Compound, Space group, System, Functional, Remark, Theoretical band gap [eV], experimental value
CdHg5Se6, "P1, no. 1", -, HSE06@PBE, -, 1.4, -
CdRh2O4, I41/amd, on the lattice of MgRh2O4, HSE06@PBE, -, 2.7, -
Ba2O6SnZr, "Fm-3m, no. 225", -, optB88-vdW, -, 4.0, "BaZr0.5Sn0.5O3 (alloy, Pm-3m): band gap 4.2 eV (UV-vis diffuse reflectance at room temperature)"
wurtzite InN, P63mc, +1% biaxial strain in the (0001) plane, PBE0, "doubtful: the step to a band edge, which was taken from another method's bands, may not hold here", 1.4, unstrained InN (P63mc): band gap 0.7 eV (photoluminescence)
AgORb, "P4/nmm, no. 129", -, DFT (r2SCAN), -, 0.8, -
STe2Zn3, "P3m1, no. 156", -, DFT (PBE), -, 0.5, -
MoO6W, "P4mm, no. 99", +0.8% strain applied along the [100] axis, HSEsol, -, 1.1, -
GaIn5N6, "P3m1, no. 156", under biaxial strain of -1.5% in the (11-20) plane, DFT (PBE), -, 0.0, -
LaCo2BiO6, R32, on the lattice of LaTi2BiO6, hybrid DFT (HSE06), -, 0.0, -
InAlSb2, P-4m2, +1.6% uniaxial strain along [001], GW (G0W0@LDA), -, 1.0, -
CuGaS2, Pmn21, -, SCAN, -, 0.0, "CuGaS2 (chalcopyrite, I-42d): band gap 2.4 eV"
Pt2GeSi, P21/m, +3% biaxial strain in the (010) plane, DFT (PBEsol), -, 0.0, -
CdCl6Pt, "R-3m, no. 166", -, HSE06@PBE, -, 3.1, -
2H-S2Sn, -, under biaxial strain of -0.5% in the (0001) plane, DFT (LDA), -, 1.1, "unstrained S2Sn (P-3m1): band gap 2.28 eV (single crystal, XPS and inverse photoemission)"
MoSSe, P63mc, +0.8% biaxial strain in the (0001) plane, GW (G0W0@PBE), doubtful, 1.0, "MoSSe (P3m1): band gap 1.96 eV (film, 1 layer, 13 K, scanning tunnelling spectroscopy)"
AsGa2P, "Cm, no. 8", under biaxial strain of -1% in the (100) plane, GW (G0W0@PBE), -, 1.8, "unstrained AsGa2P (alloy, F-43m): band gap 2.0 eV (300 K)"
MgTl3, "P6_3/mmc, no. 194", -1.5% strain applied along the [11-20] axis, DFT (LDA), -, 0.0, -
GaIn3N4, "Pm, no. 6", under +4.5% shear between [001] and [010], r2SCAN+D4, -, 0.3, -
w-BN, P63mc, -, GW (G0W0@LDA), -, 7.0, "BN (hexagonal, P63/mmc): band gap 6.4 eV (approximate)"
InAlPAs, P3m1, -, DFT (LDA), -, 0.7, -
Be2ClN2Y, "P-6m2, no. 187", "+1.6% (0001) biaxial strain, out-of-plane dimension fixed", HSE06@PBE, -, 2.6, -
As5Fe3NiSb3, "Pm, no. 6", -, DFT (PBE), -, 0.0, -
HfSeTe, -, "nanosheet, +6% equibiaxial in-plane strain", hybrid DFT (HSE06), -, 1.1, -
As3PS12Zr2, "Pm, no. 6", -, DFT (LDA), -, 0.8, -
LaH2F, P6/mmm, +1.6% uniaxial strain along [11-20], DFT (PBEsol), -, 2.3, -
S, "Pm-3m, no. 221", +1.5% strain applied along the [111] axis, TPSS, -, 0.0, unstrained S (Fddd): band gap 2.6 eV (300 K)
CdS4Zn3, "P3m1, no. 156", +2.4% strain applied along the [0001] axis, GLLB-SC, -, 2.6, "Cd0.25Zn0.75S (alloy, P63mc): band gap 3.2 eV (film, optical absorption)"
O3PbZr, "Cmcm, no. 63", -, LAK, -, 2.7, -
SnSe, -, sheet, hybrid DFT (HSE06), "doubtful: the k-points may have missed a band edge, or a crossing of bands", 1.2, -
In2S6Zn3, "P3m1, no. 156", "+2.25% strain along the [1-100] axis, no transverse cell relaxation", hybrid DFT (HSE06), -, 0.7, unstrained In2S6Zn3 (P3m1): band gap 2.8 eV (optical absorption)
GaInS2, "P-6m2, no. 187", at 2 gigapascals, hybrid DFT (HSE06), -, 1.8, -
GeSi3, P3m1, -, DFT (r2SCAN), -, 0.6, -